Simulation summary

Mo3Ni2O8 (P63mc, hexagonal) was studied in LDA, where its a equals 5.681 Å and its cell length c equals 9.496 Å. In experiments on it, a = 5.757, c = 9.88 Å (300 K, powder diffraction).

potassium sulfide (Fm-3m, cubic) (on the r2SCAN+rVV10 structure) was studied in G₀W₀@PBE, where its calculated Eg^dir equals 4.29 eV.